Calculated properties

Within PBEsol, BeMgGeTe4 (space group I-4) is found to have an enthalpy of formation of -0.30 eV atom⁻¹.
Within PBEsol, Ba3SiO5 (space group P-43m) is found to have an atomic volume of 17.9 A^3/atom. As measured, Ba3SiO5 (I4/mcm) has a volume of 16.62 Å³/atom (diffraction).
tetragonal SrRuO3 (space group I4/mcm) (+1% biaxial strain in the (110) plane) was studied in HSE06, where its average DOS within approximately ±0.2 eV of the Fermi level equals 0.133 states/eV per atom, its spin polarisation in the vicinity of the Fermi level equals -99.98 %, its largest local spin magnetic moment μ_spin equals 1.264 Bohr magnetons, its ΔE vs. the undeformed cell equals 0.405 meV atom⁻¹ and its average in-plane normal stress (+ tensile, − compressive) equals 3.739 GPa. Experimentally, unstrained SrRuO3 (Pnma) has an ordered moment of 1.4 μB (for Ru, neutron powder diffraction).
Within HSE06, LT-ZrMo2O8 is found to have a theoretical Eg^dir of 4.808 eV.